We ran r2SCAN+rVV10 on NiGeS (space group Pca2_1) and found that its calculated direct band gap is 0.29 eV.

We ran HSE on ordered In0.5Al0.5Te (space group I4/mcm) and found that its calculated direct band gap is 0.26 eV.

When ScNbO4 (space group P2_1) is calculated with HSE, the calculated direct band gap is 3.88 eV, the ρ_calc is 4.71 g/cm^3 and the energy relative to competing phases is 35 meV per atom. Experimentally, ScNbO4 (monoclinic wolframite-type, P2/c) has a band gap of 4.8 eV (powder, UV-vis diffuse reflectance).

When Dy5S4F7 (space group I4/mmm) is calculated with r2SCAN+rVV10 (remark: 4f levels left out), the calculated direct band gap is 1.73 eV.

We ran HSE on Cs3NaCuSiAs3 (space group P-6) and found that its calculated direct band gap is 1.24 eV and its calculated Eg^SOC is 1.11 eV.

We ran r2SCAN0 on Y2W3O12 (space group P42/ncm) and found that its calculated direct band gap is 6.97 eV, its ρ_calc is 5.51 g/cm^3 and its energy relative to competing phases is 38 meV per atom. Experimentally, Y2W3O12 (Pbcn) has a density of 4.4 g/cm³.

We ran HSE on Ge3W4S11 (space group P-3) and found that its calculated direct band gap is 1.16 eV.

We ran HSE on ThGe4S6 (space group P-1) and found that its calculated direct band gap is 2.23 eV.

We ran HSE on ZnRh2Se4 (space group Fd-3m) and found that its calculated direct band gap is 1.53 eV.

We ran r2SCANh on Ca3WO6 (space group P21/c) and found that its calculated direct band gap is 4.73 eV, its calculated Eg^SOC is 4.44 eV, its ρ_calc is 5.20 g/cm^3 and its energy relative to competing phases is 8 meV per atom. Experimentally, it has a band gap of 3.6 eV (powder, diffuse reflectance).

When InGaTeO6 (space group P4_2nm) is calculated with HSE, the calculated direct band gap is 2.76 eV, the ρ_calc is 6.67 g/cm^3 and the energy relative to competing phases is 38 meV per atom.

We ran HSE on Ag2Cr3Hf4Si3O24 (space group P1) and found that its calculated direct band gap is 1.74 eV.